With r2SCAN meta-GGA, we obtain for GeRh7 (#25) a lattice constant a of 4.376 Å, a lattice constant b of 5.424 Å, a lattice constant c of 4.666 Å, a density of 11.89 g/cm³, a mean distance to the nearest neighbour of 2.670 Å and a mean distance from Ge to its 12 nearest neighbours of 2.702 Å.
With DFT (PBEsol), we obtain for PbGe8C (Cm) (remark: doubtful: the cell's symmetry or starting geometry may have kept it from a lower structure) a lattice constant a of 6.834 Å and a lattice constant b of 3.949 Å.
With r2SCAN meta-GGA, we obtain for a tungsten atom occupying a tantalum lattice site (12-fold site) in B2Ta3 (#127) (on 1 of 18 sublattice sites) a lattice constant a of 6.170 Å, a lattice constant c of 3.283 Å, a mean distance from the doped site to its 12 nearest neighbours of 2.694 Å and a change in volume per atom of -0.570 %.
Calculations on a zirconium atom occupying a lithium lattice site (site 2 of 2) in hexagonal dilithium peroxide (#194) (on 1 of 16 sublattice sites) with HSE06 hybrid DFT yield a lattice constant a of 3.098 Å, a lattice constant c of 8.257 Å, a mean distance from the doped site to its 6 nearest neighbours of 2.071 Å and a change in volume per atom of 7.052 %.
Calculations on IrGa4Al (I4/mcm) with r2SCAN meta-GGA yield a lattice constant a of 6.437 Å, a lattice constant c of 9.609 Å, a density of 8.311 g/cm³, a mean distance to the nearest neighbour of 2.577 Å and a mean distance from Ir to its 10 nearest neighbours of 2.612 Å.
Calculations on Cr7Mo (#166) with r2SCAN meta-GGA yield a lattice constant a of 8.135 Å and a lattice constant c of 9.986 Å.
With r2SCAN meta-GGA, we obtain for Cd5ZnSe5Te (P3) a lattice constant a of 7.498 Å and a lattice constant c of 7.074 Å.
With r2SCAN meta-GGA, we obtain for Ga substituting for In in La2InGe2 (P4/mbm) (1 in 6) a lattice constant a of 7.684 Å, a lattice constant c of 4.455 Å, a mean distance from the doped site to its 4 nearest neighbours of 3.064 Å and a change in volume per atom of -0.678 %.
Calculations on CdIn2O6Sn (#146) with r2SCAN meta-GGA yield a lattice constant a of 5.515 Å and a lattice constant c of 14.62 Å.
Experimentally, RbSc5Te8 (C2/m) has a = 21.306, b = 4.139, c = 10.22 Å (on the paper's own axes). With r2SCAN meta-GGA, we obtain for RbSc5Te8 (#12) a lattice constant a of 21.53 Å, a lattice constant b of 4.186 Å and a lattice constant c of 10.35 Å.
Calculations on NiV2O6 (nickel(II) metavanadate) (#38) with r2SCAN meta-GGA yield a lattice constant a of 5.142 Å, a lattice constant b of 5.396 Å and a lattice constant c of 9.240 Å.
Calculations on a silver atom occupying a platinum lattice site in L12 CrPt3 (on 1 of 24 sublattice sites) with DFT (PBEsol) yield a lattice constant a of 3.867 Å, a mean distance from the doped site to its 12 nearest neighbours of 2.751 Å and a change in volume per atom of 0.371 %.
With r2SCAN meta-GGA, we obtain for an iron atom occupying an indium lattice site in InLa2NSr (#10) (on 1 of 6 sublattice sites) a lattice constant a of 5.160 Å, a lattice constant b of 5.037 Å, a lattice constant c of 5.371 Å, a mean distance from the doped site to its 12 nearest neighbours of 3.338 Å and a change in volume per atom of 0.765 %.
With DFT (PBEsol), we obtain for LiAgInGaS4 (C2) a lattice constant a of 8.070 Å, a lattice constant b of 10.79 Å, a lattice constant c of 5.707 Å, a density of 4.042 g/cm³, a mean distance to the nearest neighbour of 2.366 Å and a mean distance from Ag to its 4 nearest neighbours of 2.499 Å.
With DFT (PBEsol), we obtain for CaLa3Pt2 (#26) a lattice constant a of 4.918 Å, a lattice constant b of 9.019 Å, a lattice constant c of 7.392 Å, a density of 8.579 g/cm³, a mean distance to the nearest neighbour of 2.930 Å and a shortest distance between two atoms of 2.898 Å.
Experiment gives Ga4Zr5 (P63/mcm) a = 8.35, c = 5.757 Å (Ti5Ga4 type). Calculations on Ga4Zr5 (#193) with r2SCAN meta-GGA yield a lattice constant a of 8.386 Å and a lattice constant c of 5.740 Å.